Simulation summary

[rSCAN] ilmenite NaSbO3 [R-3], (11-20) surface, 10.7 Å film (remark: doubtful: it includes the strain energy of another functional's geometry): surface energy σ = 1.25 J m-2
[DFT-r2SCAN] CHfZr [Pmn21, no. 31], Y-for-Hf substitution (YHf), substituted fraction x = 1/8: density of states N(E) averaged over approximately E_F ± 0.4 eV = 0.613 states/eV per atom
[DFT-PBE] Mo(110) surface, 17.9 Å slab: WF = 4.54 eV; vs expt.: work function 4.95 eV ((110) face)
[DFT-PBEsol] ordered Hf0.5Zr0.5Sn0.5Ge0.5O4 [Pm, no. 6]: direction-averaged optical dielectric constant = 4.767, orientationally averaged refractive index in the long-wavelength limit = 2.183
[DFT-PBEsol] CSi [Cmc21, no. 36], P-for-C substitution (PC) (site 1 of 2), biaxial ε_∥ = +2% on (11-20), doping level 1/16: energy of substitution = 2.22 eV
[DFT-PBEsol] ordered Sn0.5Ge0.5Se0.5Te0.5(010) surface [R3m, no. 160], 6.3 Å slab: ionization potential = 4.54 eV
[DFT (LDA)] CuIrNi2(110) surface [Pmmm, no. 47], 8.5 Å slab (remark: doubtful): WF = 5.50 eV
[DFT-PBE] BiRh, (10-10) film, thickness of about 7 Å, with substitution of the outermost Bi by Zn: WF = 4.65 eV
[r2SCAN+rVV10] MnPS3 [C2/m, no. 12], sheet, 1-layer-thick film (remark: not the ground state): largest local spin magnetic moment μ_spin = 4.388 μ_B
[DFT-PBEsol] Ge2N4Si(010) surface [P21/m, no. 11], 6.0 Å slab: surface energy σ = 2.28 J m-2
[r2SCAN+rVV10] GeBiSbTe4 [R3m], sheet, 2 layers (remark: doubtful: the gap is so narrow that the bands may be crossed or inverted): computed E_g (direct) = 0.044 eV; vs expt.: bulk GeBiSbTe4 (trigonal, R-3m): band gap 0.2 eV
[DFT-PBE] C2NbZr(11-20) surface [R-3m, no. 166], 9.7 Å slab: density of states N(E) averaged over approximately E_F ± 0.2 eV = 0.386 states/eV per atom
[DFT-PBEsol] FeMnNi2 [Pmmm, no. 47]: lattice constant a = 2.476 Å, b = 3.535 Å, unit-cell parameter c = 4.949 Å
[PBE+D3(BJ)] ordered In0.5Ga0.5S0.5Se0.5 [R3m, no. 160], sheet, 2-layer slab: energy of cleavage = 0.32 J m-2
[PBE0@PBE] HfO4Si(010) surface [Cmmm, no. 65], 6.5 Å slab: computed E_g (direct) = 4.673 eV
[PBE+D3(BJ)] MoTaS2Se2 [P3m1], Sb substituting for S (next to 3 Ta), 1 in 8: energy of substitution = 2.52 eV